Formula & Symmetry & System & experiment & Method & Remark & Result \\
\hline
W$_{2}$S$_{3}$Te & P2/m & atomically thin sheet, 1 layer thick & - & r2SCAN+D3(BJ) & doubtful & ionization potential (IP) 5.00 eV \\
Y$_{3}$AuZn$_{2}$ & P4/mmm & neutral Zn monovacancy, simulation box of 24 atoms & - & DFT (r2SCAN) & - & mean outward NN displacement Δr around the defect -0.013 Å; largest atomic shift in the host crystal 0.035 Å \\
Zr$_{2}$WMoS$_{8}$ & Pm & neutral S monovacancy (site 2 of 8), pure-element reservoirs, 24-atom supercell & - & PET-OMat-S (machine-learned potential) & doubtful: it includes the strain energy of another functional's geometry & defect formation enthalpy ΔH$_{f}$ 2.42 eV \\
Al$_{3}$BAs$_{2}$P$_{2}$ & Cm & - & - & DFT-PBEsol & - & average volume per atom 19.3 Å³/atom \\
TaW$_{4}$Mo$_{4}$(100) slab & I4/mmm & 9.5 Å slab & - & PET-OMat-S (machine-learned potential) & - & specific surface energy 3.49 J/m² \\
ScSeCl & Pmmn & atomically thin sheet, 2-layer slab & - & HSE06+D3 & - & ionization potential (IP) 6.61 eV \\
IrCo$_{8}$Ni$_{3}$ & P3m1 & - & - & PET-OMat-S (machine-learned potential) & - & formation energy per atom 0.03 eV/atom \\
Ti8C3N2 & C2/m & (110) surface, 15.4 Å film & - & PET-MAD-S 1.6 (machine-learned potential) & - & specific surface energy 2.54 J/m² \\
Li$_{3}$YAs$_{2}$ & P$\bar{3}$m1 & - & - & PET-MAD-S 1.6 (machine-learned potential) & - & Hill-averaged shear modulus G$_{H}$ 43.75 GPa; aggregate Young's modulus Y (VRH) 104.0 GPa; second-order elastic constant C$_{11}$ 123.8 GPa; second-order elastic constant C$_{12}$ 27.41 GPa; second-order elastic constant C$_{13}$ 21.83 GPa; second-order elastic constant C$_{33}$ 113.0 GPa \\
Cs$_{2}$IrOCl$_{5}$(001) slab & Cmcm & 17.3 Å slab & - & HISS & - & ionization potential (IP) 7.89 eV \\
Y$_{2}$Au$_{4}$ZnGa$_{3}$ & P$\bar{4}$m2 & neutral Au monovacancy (site 3 of 3), pure-element reservoirs, 30-atom supercell & - & optB88-vdW & doubtful: it includes the strain energy of another functional's geometry & defect formation enthalpy ΔH$_{f}$ 0.84 eV \\
Hf3NbAl8 & Cm & Ga substituting for Al (site 2 of 4), 1 in 24 & - & DFT (r2SCAN) & - & DOS within ~0.4 eV of E$_{F}$ 0.382 states/eV per atom \\
Hf$_{2}$NiC(001) slab & Cmcm & 5.1 Å slab & - & DFT-PBEsol & - & workfunction 3.87 eV \\
CaRuO$_{4}$ & I4$_{1}$ & neutral interstitial Cu, simulation box of 24 atoms & - & revM06 & - & computed maximum bandgap in the neighbourhood of the Fermi energy 3.219 eV; computed occupied-unoccupied gap 3.219 eV; net spin magnetic moment per cell 1 μ_B; largest single-site spin moment (m$_{max}$) 1.345 μ_B \\
Rb$_{2}$OsF$_{6}$ & Fm$\bar{3}$m & neutral native F interstitial, simulation box of 36 atoms & - & hybrid DFT (HSE06) & - & DOS within ~0.4 eV of E$_{F}$ 0.029 states/eV per atom; spin polarisation in the vicinity of the Fermi level -99.85 %; net spin magnetic moment per cell 7 μ_B; largest single-site spin moment (m$_{max}$) 1.226 μ_B \\
PbSn$_{2}$Te$_{3}$(010) slab & Immm & 15.9 Å slab & - & DFT (r2SCAN) & - & conduction band minimum below the vacuum level 3.69 eV \\
Pd5SnTe2 & I4/mmm & sheet, 2 layers & - & r2SCAN+D3(BJ)-ATM+SOC & - & workfunction 4.50 eV \\
Li3SbNi2O6 & C2/m & (010) surface, 8.9 Å film & - & DFT (r2SCAN) & - & specific surface energy 1.36 J/m² \\
BeCd2O3 & Cmc21 & - & - & DFT-PBEsol & - & computed bandgap 0.76 eV \\
Ge$_{3}$O$_{4}$(010) slab & Pbam & 16.7 Å slab & - & DFT (r2SCAN) & - & conduction band minimum below the vacuum level 3.85 eV \\
InAl$_{5}$As$_{5}$Sb & Cm & neutral As monovacancy (site 2 of 5), simulation box of 36 atoms & - & revTPSS & doubtful: the moment doesn't fit the electron count, so bands are partly filled on this k-mesh & net spin magnetic moment per cell 0.500 μ_B; largest single-site spin moment (m$_{max}$) 0.031 μ_B \\
WAlO$_{4}$ & C2/m & - & - & DSH & - & computed maximum bandgap in the neighbourhood of the Fermi energy 2.951 eV; computed occupied-unoccupied gap 2.951 eV \\
MgAg$_{2}$Cu & I$\bar{4}$m2 & neutral Mg monovacancy, pure-element reservoirs, 36-atom supercell & - & OFR2 & doubtful: it includes the strain energy of another functional's geometry & defect formation enthalpy ΔH$_{f}$ 1.65 eV \\
Pt$_{5}$Ag$_{3}$ & C2/m & Mg at the Ag position (site 1 of 2), 1-in-9 replacement & - & HISS & - & DOS within ~0.4 eV of E$_{F}$ 0.504 states/eV per atom \\
Rh2AgSn2 & P4/mbm & - & - & r2SCAN+D3(BJ)-ATM & - & DOS within ~0.2 eV of E$_{F}$ 0.342 states/eV per atom \\
BaHfSe$_{3}$(001) slab & Cmcm & 7.8 Å slab & - & DFT-PBEsol & - & ionization potential (IP) 4.54 eV \\
Fe3Pt2Ni & P4/mmm & - & - & DFT-PBEsol & - & magnetic moment per atom 1.61 μ_B/atom \\
scheelite-type ZrGeO$_{4}$ & - & P at the Ge position, 1-in-10 replacement & - & DFT-PBEsol & - & computed maximum bandgap in the neighbourhood of the Fermi energy 3.044 eV; computed occupied-unoccupied gap 0.066 eV \\
Sc$_{2}$PdGa$_{3}$ & P6$_{3}$/mmc & - & - & DFT-PBEsol & - & average volume per atom 16.6 Å³/atom \\
Ge$_{2}$STe(110) slab & P2$_{1}$/m & 13.1 Å slab & - & DFT-PBEsol & - & ionization potential (IP) 4.87 eV \\
InAlP$_{2}$ & Cm & Se at the P position (site 1 of 6), 1-in-18 replacement & Al0.5In0.5P (alloy, F-43m): smallest direct gap = 2.69 eV (film, 5 K) & hybrid DFT (HSE06) & - & computed maximum bandgap in the neighbourhood of the Fermi energy 2.205 eV; computed occupied-unoccupied gap 0.000 eV \\
KS & P$\bar{6}$2m & Se at the S position (site 1 of 2), 1-in-18 replacement & - & DFT (r2SCAN) & - & substitution energy E$_{sub}$ 0.05 eV \\